Simulation summary

formula  space group  case  method  remark  result  measured
Nb2O5  I4/mmm  -  PBEsol  -  atomic volume 19 Å³ per atom  Nb2O5 (C2/c): volume 11.91 Å³/atom (diffraction)
YNbO4  P-4m2  at 6 GPa  HSE06@PBE  -  calculated band-gap energy 3.8 eV  YNbO4 (C2/c) at ambient pressure: optical gap 4.1 eV (absorbance spectrum)
Pb2RuTaO6  P4/mmm  +1% uniaxial strain along [001]  LDA  -  DOS within ~0.2 eV of EF 0.361 states/eV per atom; spin polarization ratio near the Fermi energy -22.36 %; maximum local spin moment 0.573 μB  -
HfZr3O8  C222  +1.5% biaxial strain in the (001) plane  r2SCAN  -  average electron effective mass 0.69 m₀  -
RhCo  P-6m2  -  LDA  -  net magnetic moment μ 1.1 μ_B/atom  -
wurtzite CdS  P63mc  +2.4% biaxial strain in the (0001) plane, other dimensions held  LDA  -  strain energy 12.13 meV/atom; average in-plane stress (tensile positive) 3.335 GPa  -
SrGa2P2  P63/mmc  -  PET-OMAD-S (machine-learned potential)  -  atomic volume 22 Å³ per atom  -
SnSi3C2Ge2  P3m1  -  PBEsol  -  atomic volume 17 Å³ per atom  -
CaPt2Al9  P6/mmm  +1% biaxial strain in the (0001) plane  PBE  -  strain energy 2.303 meV/atom; average in-plane stress (tensile positive) 1.959 GPa  -
In4S3Te3  Cm  -  PBE+D3  -  atomic volume 28 Å³ per atom  -
PtB  P63/mmc  -  PBEsol  -  atomic volume 11 Å³ per atom  volume 9.91 Å³/atom (diffraction)
PbGeSi4N8  R3m  -  PET-MAD-S 1.6 (machine-learned potential)  -  atomic volume 10 Å³ per atom  -
δ-HfN  -  -  PET-MAD-S 1.6 (machine-learned potential)  without LO-TO splitting  highest optical phonon frequency at Γ 493 1/cm  -
Ga3AlSb4  P3m1  -  HSE06@PBE  -  calculated band-gap energy 0.7 eV  -
Bi2FeAlO6  Fm-3m  -  PET-OMat-S (machine-learned potential)  -  softest optical mode frequency at q = 0 (negative if unstable) -257.8 1/cm  -
fluorite-type LuH2  Fm-3m  -1% biaxial strain in the (111) plane  PBE  -  atomic volume 10 Å³ per atom  unstrained LuH2 (Fm-3m): volume 10.62 Å³/atom (diffraction)
WReO6  P4/mmm  on the lattice of WMoO6  PBEsol  -  avg. NN distance rNN 1.892 Å; mean distance d_avg of the 6 nearest atoms from the Re site 1.893 Å  -
GeSiO4  P-6m2  at 2 GPa  r2SCAN  -  a 5.390 Å; c lattice constant 8.797 Å; ρ_calc 2.472 g/cm3; avg. NN distance rNN 1.623 Å; shortest Ge–neighbor distance in the first coordination shell 1.704 Å; longest Ge–X distance (X = first-shell neighbor) 1.705 Å  -
TaRhCo2  P4/mmm  -  PET-OMat-S (machine-learned potential)  -  incompressibility 239 GPa  -
Cd5ZnSSe5  Pm  +1.2% uniaxial strain along [010]  PBE  -  a 7.407 Å; b-axis length 4.333 Å; c lattice constant 10.53 Å; ρ_calc 5.183 g/cm3; avg. NN distance rNN 2.596 Å; shortest Zn–neighbor distance in the first coordination shell 2.486 Å  -
InGaAl2O6  R3  -0.8% biaxial strain in the (0001) plane  PBE  -  a 5.029 Å; c lattice constant 13.56 Å; ρ_calc 5.610 g/cm3; avg. NN distance rNN 1.918 Å; shortest O–neighbor distance in the first coordination shell 1.879 Å; longest O–X distance (X = first-shell neighbor) 2.089 Å  -
CdFeBO4  Pnma  -  PBE+U  -  ΔEf -2.0 eV/atom  -
GeHf5N8  Pm  -  r2SCAN  -  atomic volume 15 Å³ per atom  -
MoS2  -  2D form, +3% biaxial strain in its plane  PBE  without LO-TO splitting  highest optical phonon frequency at Γ 443 1/cm  -
GaAl2N3  Cmc21  -  PBE+D3  -  calculated band-gap energy 3.5 eV  GaAl2N3 (alloy, P63mc): band gap 4.87 eV (film, optical transmittance and reflectance)
In3ScN4  Pm  -  PET-OMat-S (machine-learned potential)  -  atomic volume 16 Å³ per atom  -
zinc-blende SiGe  -  +3.38% shear strain between [110] and [001]  PBEsol  without LO-TO splitting  highest optical phonon frequency at Γ 412 1/cm  Si0.5Ge0.5 (diamond-type random alloy, Fd-3m): highest zone-centre phonon 490 cm⁻¹ (film, 300 K, Raman scattering)
Hg2Mg5S6Te  R3m  -  PET-OMat-S (machine-learned potential)  -  elastic stiffness coefficient c44 14.69 GPa; isotropic Poisson ratio (VRH) 0.343; longitudinal sound speed in the polycrystalline material 4.299 km s⁻¹; speed of sound (shear waves, polycrystal) 2.101 km s⁻¹; Debye temperature from elastic constants 238.3 K  -
SiSBr2  C2/m  -  rVV10  -  ρ_calc 3.439 g/cm3; avg. NN distance rNN 2.279 Å; a 14.74 Å; b-axis length 3.327 Å; c lattice constant 9.804 Å; β angle of the conventional unit cell 117.9 deg  SiSBr2 (phase not stated): density 2.945 g/cm³ (orthorhombic, X-ray density)
GaBNSb  Pmm2  -  RPBE  -  DOS within ~0.2 eV of EF 0.195 states/eV per atom  -
KPtS6I  P312  -0.75% biaxial strain in the (10-10) plane  MACE-MPA-0 (machine-learned potential)  -  strain energy 0.291 meV/atom; average in-plane stress (tensile positive) -0.203 GPa  -
Fe2PtNi  Pmmm  -  PW91  -  net magnetic moment μ 1.6 μ_B/atom  -